Zr3Sb (I-4): calculated and measured properties

Lattice constant a: calculated: r2SCAN meta-GGA 11.4 Å | measured: 11.335 Å (polycrystal, powder X-ray diffraction)
Lattice constant c: calculated: r2SCAN meta-GGA 5.713 Å | measured: 5.683 Å (polycrystal, powder X-ray diffraction)